Computed values

When trigonal InAl2N3 (space group P3m1, No. 156) (-3% biaxial strain in the (0001) plane) is calculated with DFT-PBEsol, the strain-induced change in total energy is 27.28 meV/atom and the avg. in-plane stress (+ = tension) is -12.47 GPa. We ran DFT-PBE on rhombohedral ordered Sc0.5Al0.5N (space group R-3m, No. 166) (+2% biaxial strain in the (11-20) plane) (remark: doubtful) and found that its average electron effective mass is 0.39 m_e. When h-BN (-2% biaxial strain in the (0001) plane) is calculated with GW (G0W0 from LDA), the calculated smallest valence-to-conduction band gap at the same k-point is 5.169 eV. In the lab, BN (hexagonal (layered), P63/mmc) shows a smallest direct gap of 6.42 eV (film, 300 K, photocurrent excitation spectroscopy). When SnGeSeTe (space group Amm2) (-0.75% biaxial strain in the (001) plane) is calculated with DFT-PBEsol, the strain-induced change in total energy is 1.616 meV/atom and the avg. in-plane stress (+ = tension) is -1.214 GPa.